DFT results

[OFR2] LaLuO3 (R-3): calculated bandgap energy = 3.9 eV [lab value: LaLuO3 (perovskite, Pnma): optical gap 5.6 eV]
[SCAN+rVV10] CuNiSr2, (10-10)-oriented film, approximately 7 Å thick, indexed in the unit cell of the ordered structure: calculated bandgap energy = 0.0 eV
[PBEsol] AuHgNi10 (C2/m, #12): calculated bandgap energy = 0.0 eV
[OFR2] Ta2WGe3Si3 (C2), (001) surface, 19.8 Å film: calculated bandgap energy = 0.0 eV
[mBJ] CaO8SrU2 (P2/m, #10): calculated bandgap energy = 2.3 eV
[r²SCAN] AlAu2LaZn, (100)-oriented film, thickness of about 8 Å, with substitution of the outermost Al by Ge: calculated bandgap energy = 0.0 eV
[r²SCAN] HfAgZn (P4/nmm), (100) surface, 7.8 Å film: calculated bandgap energy = 0.0 eV
[BLYP] AlAs3Ga2In3N3 (Cm, #8): calculated bandgap energy = 0.0 eV
[HSE03] BeOsSi (I4mm, #107), (110) surface plane, 10.5 Å thick layer: calculated bandgap energy = 0.0 eV
[r²SCAN] HfN2Zn (Fdd2, #43): calculated bandgap energy = 2.6 eV
[HISS] Zr3TaN2 (Cmcm), (100) surface, 11.4 Å film: calculated bandgap energy = 0.0 eV
[PBEsol+DMFT] MnPdTe4 (C2/m, #12), (010) surface plane, 4.0 Å thick layer: calculated bandgap energy = 0.0 eV
[HISS] LaBi2Sb2 (Cmcm): calculated bandgap energy = 0.0 eV
[r2SCAN+rVV10] Pt2Rh (I4_1/amd, #141), (001) surface plane, 5.8 Å thick layer: calculated bandgap energy = 0.0 eV
[HSE06] O5RuW (Pmma, #51), (100) surface plane, 9.6 Å thick layer: calculated bandgap energy = 0.0 eV
[HISS] Al5Ti4 (I4/mmm, #139), (110) surface plane, 12.2 Å thick layer: calculated bandgap energy = 0.0 eV
[HSE06+D3] Al2Se5 (Cc): calculated bandgap energy = 2.6 eV
[DD-r2SCANH] LaCmCl6 (P-6): calculated bandgap energy = 6.5 eV
[PBEsol] AgCs3K2Sb2 (R-3m, #166), (10-10) surface plane, 8.9 Å thick layer: calculated bandgap energy = 0.0 eV
[HISS] AgAlZr (Cmcm, #63), (010) surface plane, 8.0 Å thick layer: calculated bandgap energy = 0.0 eV
[r²SCAN] NaRhS2 (P-3m1, #164), (10-10) surface plane, 9.3 Å thick layer: calculated bandgap energy = 0.3 eV
[PBEsol] Ga4Mn2Sc (I4/mmm, #139): calculated bandgap energy = 0.0 eV
[HISS] CaGe2IrMn (I-4m2, #119), (100) surface plane, 4.0 Å thick layer: calculated bandgap energy = 0.0 eV
[HSE06] Cd3ZnSTe3 (R3m), (11-20) surface, 4.4 Å film: calculated bandgap energy = 2.9 eV
[MS1] CNO2Sc4 (I4/mmm, #139): calculated bandgap energy = 0.0 eV
[PBEsol] FeGa3Ge2La3 (P-62m, #189), (10-10) surface plane, 12.3 Å thick layer: calculated bandgap energy = 0.0 eV
[PBEsol] LuO3V perovskite, (001) surface plane, 7.7 Å thick layer: calculated bandgap energy = 0.0 eV
[HSE06] AsPdY (Pnma, #62), (100) surface plane, 13.9 Å thick layer: calculated bandgap energy = 0.0 eV
[HSE06] CoV8 (I4/mmm, #139), (110) surface plane, 6.2 Å thick layer: calculated bandgap energy = 0.0 eV
[r2SCAN+D3(BJ)-ATM] copper germanium selenide (Cmc2_1, #36), (010) surface plane, 10.1 Å thick layer: calculated bandgap energy = 0.5 eV [lab value: bulk Cu2GeSe3 (tetragonal): band gap 0.79 eV (77 K, photoconductivity)]
[PBEsol] Bi2Ti, (101)-oriented film, thickness of about 9 Å, with substitution of the outermost Bi by As: calculated bandgap energy = 0.0 eV
[HISS] Cd2ZnSe3 (P3m1): calculated bandgap energy = 2.0 eV [lab value: Cd2ZnSe3 (alloy, P63mc): band gap 1.99 eV (295 K, photoluminescence)]